Calculated properties

CoPt2Cu in C2/m was studied in DFT-HSE06, where its volume equals 13.9 Å³ per atom. CuRhZn₂ in P4mm, no. 99 was studied in DFT-PBEsol, where its density of states within about 0.2 eV of the Fermi level equals 0.430 states/eV per atom, its mean Fermi velocity equals 5.196 10⁵ m/s, its elastic constant C11 equals 144.4 GPa, its elastic constant C12 equals 159.8 GPa, its elastic constant C13 equals 143.3 GPa and its elastic constant C33 equals 193.2 GPa. Within DFT-PBEsol, InAlP2 in P3m1 (at 1 GPa) (remark: without LO-TO splitting) is found to have a highest zone-center phonon frequency of 417 cm⁻¹. ScBa₂SbO₆ in Fm3̄m, no. 225 (+2.25% (001) biaxial strain) was studied in AM05, where its mean electronic relative permittivity equals 4.564, its long-wavelength refractive index (mean over directions) equals 2.136 and its birefringence (extraordinary less ordinary index) equals 0.009. MnPt5 in Cmmm was studied in PET-OMat-S (machine-learned potential), where its shear modulus (Hill average) equals 62.10 GPa, its Young's modulus (Hill average) equals 168.1 GPa, its Poisson's ratio (Hill average) equals 0.353, its longitudinal speed of sound in a polycrystal equals 3.833 km/s, its transverse speed of sound in a polycrystal equals 1.827 km/s and its elastic Debye temperature equals 246.3 K. Al₂GaAs₂P in Cm, no. 8 was studied in DFT-PBEsol (remark: doubtful), where its mean electron effective mass equals 0.32 electron masses. Within DFT-r2SCAN, Nb₂MgO₅ in Cmcm, no. 63 is found to have a density of 4.847 g/cm³, a mean distance to the nearest neighbour of 1.965 Å, a lattice constant a of 3.730 Å, a lattice constant b of 10.87 Å, a lattice constant c of 9.806 Å and a mean distance from the Nb site to its 6 nearest neighbours of 2.124 Å. ScGdO₃ in Pnma, no. 62 was studied in rigid-ion Morse (force field), where its volume equals 12.7 Å³ per atom. In the lab, it shows a volume of 12.47 Å³/atom (diffraction). ordered CSi₀.₅Ge₁.₅ in Cm, no. 8 was studied in DFT-r2SCAN, where its mean distance from the C site to its 4 nearest neighbours equals 1.904 Å. Within TM, GaIn₂YN₄ in P4̄2m, no. 111 is found to have a hole mass (harmonic mean over directions) of 1.199 m_e. GaCl₂I in C2/m, no. 12 (at a pressure of 1.5 GPa) was studied in HSE06+D3, where its lattice constant a equals 11.47 Å, its lattice constant b equals 7.196 Å, its lattice constant c equals 7.194 Å, its density equals 3.601 g/cm³, its mean distance to the nearest neighbour equals 2.251 Å and its shortest distance from I to its first shell of neighbours equals 2.456 Å. CuScSiTe4 in I-4 was studied in DFT-PBEsol, where its volume equals 31.1 Å³ per atom. Within vdW-DF-cx, Ta3NbRe2 in P4/mmm is found to have a volume of 16.5 Å³ per atom. Within DFT (LDA), InSr₃O in Pm3̄m, no. 221 is found to have a volume of 26.2 Å³ per atom. Within DFT-PBEsol, ordered Hf₀.₅Zr₀.₅Mn₂ in F4̄3m, no. 216 ([110] axis strained uniaxially by -1%) is found to have a volume of 13.7 Å³ per atom. Within vdW-DF, LaLu2In in P4/mmm is found to have a density of states within about 0.2 eV of the Fermi level of 0.982 states/eV per atom and a mean Fermi velocity of 3.059 10⁵ m/s.